* CrCsAs (P4/nmm): DFT-r2SCAN highest magnetic moment on any atom 3.49 μ_B, spontaneous magnetization 0.40 T, magnitude of the spin polarization at the Fermi level 98 %, energy of the lowest non-ferromagnetic order relative to the ferromagnetic state 14 meV per magnetic atom
* FeAgKTe2 (Cmme): DFT-r2SCAN highest magnetic moment on any atom 3.34 μ_B, spontaneous magnetization 0.00 T, energy of the lowest non-ferromagnetic order relative to the ferromagnetic state -40 meV per magnetic atom
* TiCr2Na2O6 (Cm): r2SCAN+U highest magnetic moment on any atom 2.38 μ_B, spontaneous magnetization 0.00 T, energy of the lowest non-ferromagnetic order relative to the ferromagnetic state -19 meV per magnetic atom
* Ga2Co6Se7S2 (F222): DFT-r2SCAN highest magnetic moment on any atom 2.24 μ_B, spontaneous magnetization 0.00 T, energy of the lowest non-ferromagnetic order relative to the ferromagnetic state -169 meV per magnetic atom
* OsRuMnSb (F-43m): DFT-r2SCAN highest magnetic moment on any atom 3.79 μ_B, spontaneous magnetization 0.00 T, magnitude of the spin polarization at the Fermi level 0.0 %, energy of the lowest non-ferromagnetic order relative to the ferromagnetic state -12 meV per magnetic atom
* ZnBe3Zr2 (P6_3/mmc): DFT-r2SCAN highest magnetic moment on any atom 0.34 μ_B, spontaneous magnetization 0.00 T, magnitude of the spin polarization at the Fermi level 0.0 %, energy of the lowest non-ferromagnetic order relative to the ferromagnetic state -5 meV per magnetic atom
* CoF4 (cobalt(IV) fluoride) (P3): r2SCAN+U (remark: the magnetic order is undecided) highest magnetic moment on any atom 3.16 μ_B, spontaneous magnetization 0.14 T, energy of the lowest non-ferromagnetic order relative to the ferromagnetic state -1 meV per magnetic atom
* Ca4FeO5 (C2/m): r2SCAN+U (remark: the magnetic order is undecided) highest magnetic moment on any atom 3.55 μ_B, spontaneous magnetization 0.36 T, energy of the lowest non-ferromagnetic order relative to the ferromagnetic state 0.0 meV per magnetic atom
* V2Ag3F14 (R-3m): r2SCAN+U (remark: the magnetic order is undecided) highest magnetic moment on any atom 0.22 μ_B, spontaneous magnetization 0.04 T, magnitude of the spin polarization at the Fermi level 100 %, energy of the lowest non-ferromagnetic order relative to the ferromagnetic state 1 meV per magnetic atom
* Mn3HF5 (I4_1md): r2SCAN+U highest magnetic moment on any atom 4.25 μ_B, spontaneous magnetization 0.00 T, energy of the lowest non-ferromagnetic order relative to the ferromagnetic state -26 meV per magnetic atom
* Fe2Sr3O5Br2 (I4/mmm): DFT-r2SCAN highest magnetic moment on any atom 3.59 μ_B, spontaneous magnetization 0.00 T, energy of the lowest non-ferromagnetic order relative to the ferromagnetic state -375 meV per magnetic atom [experiment: ordered moment = 4.08 μB (for Fe, 4 K, neutron powder diffraction)]
* YEuF5 (P4/nbm): DFT-r2SCAN (remark: the magnetic order is undecided) highest magnetic moment on any atom 6.79 μ_B, spontaneous magnetization 0.89 T, energy of the lowest non-ferromagnetic order relative to the ferromagnetic state 0.0 meV per magnetic atom
* AcCeBa3O6 (P3m1): DFT-r2SCAN (remark: the magnetic order is undecided) highest magnetic moment on any atom 0.86 μ_B, spontaneous magnetization 0.05 T, energy of the lowest non-ferromagnetic order relative to the ferromagnetic state 0.0 meV per magnetic atom
* ScHf2 (Fd-3m): DFT-PBE highest magnetic moment on any atom 0.38 μ_B, spontaneous magnetization 0.28 T, magnitude of the spin polarization at the Fermi level 54 %, energy of the lowest non-ferromagnetic order relative to the ferromagnetic state 6 meV per magnetic atom
* V7MgO8 (Fm-3m): DFT-r2SCAN highest magnetic moment on any atom 2.14 μ_B, spontaneous magnetization 0.00 T, energy of the lowest non-ferromagnetic order relative to the ferromagnetic state -392 meV per magnetic atom
* RuUSb (P-62m): DFT-PBE highest magnetic moment on any atom 1.96 μ_B, spontaneous magnetization 0.40 T, magnitude of the spin polarization at the Fermi level 88 %, energy of the lowest non-ferromagnetic order relative to the ferromagnetic state 49 meV per magnetic atom
* Ir3CeB2 (P6/mmm): DFT-PBE highest magnetic moment on any atom 0.56 μ_B, spontaneous magnetization 0.08 T, magnitude of the spin polarization at the Fermi level 49 %, energy of the lowest non-ferromagnetic order relative to the ferromagnetic state 7 meV per magnetic atom
* FePtOsO6 (P312): r2SCAN+U highest magnetic moment on any atom 3.98 μ_B, spontaneous magnetization 0.24 T, energy of the lowest non-ferromagnetic order relative to the ferromagnetic state 32 meV per magnetic atom
* CdAuPd6 (P-6m2): DFT-r2SCAN highest magnetic moment on any atom 0.18 μ_B, spontaneous magnetization 0.09 T, magnitude of the spin polarization at the Fermi level 36 %, energy of the lowest non-ferromagnetic order relative to the ferromagnetic state 2 meV per magnetic atom
* BaMo(BO3)2 (P-1): r2SCAN+U highest magnetic moment on any atom 1.13 μ_B, spontaneous magnetization 0.00 T, energy of the lowest non-ferromagnetic order relative to the ferromagnetic state -3 meV per magnetic atom
* Fe3W3C (Fd-3m): DFT-r2SCAN highest magnetic moment on any atom 2.71 μ_B, spontaneous magnetization 1.02 T, magnitude of the spin polarization at the Fermi level 6 %
* Cr3Rb2S4 (Cm): DFT-r2SCAN (remark: the magnetic order is undecided) highest magnetic moment on any atom 3.17 μ_B, spontaneous magnetization 0.00 T, energy of the lowest non-ferromagnetic order relative to the ferromagnetic state -202.3 meV per magnetic atom
* Fe2GdBaO5 (Pmma): r2SCAN+U highest magnetic moment on any atom 6.89 μ_B, spontaneous magnetization 0.00 T, energy of the lowest non-ferromagnetic order relative to the ferromagnetic state -115 meV per magnetic atom
* MnFeO3 (C2): r2SCAN+U highest magnetic moment on any atom 3.90 μ_B, spontaneous magnetization 0.00 T, energy of the lowest non-ferromagnetic order relative to the ferromagnetic state -135 meV per magnetic atom